* orthorhombic Be1 Os1 Si1 [Fdd2]: r²SCAN bulk modulus 256 GPa
* trigonal Ba2 Br3 Cl3 Sn1 [P31m]: HSEsol net spin moment 0.00 μB/atom
* elpasolite Cs2NaBiF6: r²SCAN mass density 5.29 g/cc, energy of cohesion 3.86 eV/atom
* rhombohedral Cl9 Mn1 Ni2 Tl3 [R3m]: r²SCAN+U+rVV10 maximum local magnetic moment 4.40 Bohr magnetons, magnetization 0.00 T, E(lowest non-FM order) − E(FM) -42 meV per magnetic atom
* trigonal Al2 Ba1 Si2 [P-3m1]: PBE ΔEf -0.28 eV/atom
* Cs2PtP2 [Cmcm]: HSE06, on r²SCAN+rVV10's cells HSE06 gap pressure coefficient ∂Eg/∂p -203.2 meV per GPa
* monoclinic Fe2 K2 O5 Rb4 [C2/m]: r²SCAN cell volume per atom 21.3 Å³ per atom
* V2Rh4GeAs [P4/mmm]: PBE net spin moment 0.00 μB/atom
* orthorhombic F5 Fe2 Li1 [Cmcm]: r²SCAN+U ΔEf -2.63 eV/atom
* tetragonal Ag2 Na1 P1 S4 [I-42m]: r²SCAN net spin moment 0.00 μB/atom
* ThCr2Si2-type TlCo2S2 [I4/mmm]: r²SCAN cell volume per atom 18.8 Å³ per atom; vs experimental value: volume 18.13 Å³/atom (diffraction)
* tetragonal Au1 La1 Sb2 [P4/nmm]: PBE ΔEf -0.78 eV/atom
* triclinic Cl24 Cu1 Ga6 Sb7 Te8 [P-1]: r²SCAN+D4 cell volume per atom 30.5 Å³ per atom
* AcSn2Br7 [P21]: r²SCAN+rVV10 cell volume per atom 31.7 Å³ per atom
* monoclinic Cr1 Li1 O4 Tc1 [P21]: r²SCAN+U ΔEf -2.09 eV/atom
* orthorhombic Ga1 O4 V1 [Cmcm]: r²SCAN net spin moment 0.00 μB/atom
* monoclinic Co3 O8 Rb5 [Cc]: r²SCAN+U ΔEf -1.34 eV/atom
* cubic H4 Li2 Mn1 [Fd-3m]: r²SCAN cell volume per atom 8.8 Å³ per atom
* monoclinic Cu1 F8 Ta1 [C2/m]: r²SCAN decomposition energy per F2 released 1.45 eV per molecule, first-step weight loss due to F2 release 2.4 %
* tetragonal Ag1 Mn2 [I4/mmm]: r²SCAN net spin moment 0.00 μB/atom
* rhombohedral F3 Na3 O3 W1 [R3]: r²SCAN bulk modulus 52 GPa
* triclinic Cl1 H5 O2 Si2 [P1]: r²SCAN+rVV10 calculated energy band gap 6.39 eV
* hexagonal As4 Rh6 Sr1 [P-6m2]: r²SCAN cell volume per atom 15.8 Å³ per atom; vs experimental value: volume 15.66 Å³/atom (diffraction)
* cubic LiI: PBE bulk modulus 20 GPa; vs experimental value: bulk modulus 17.3 GPa (ultrasonic)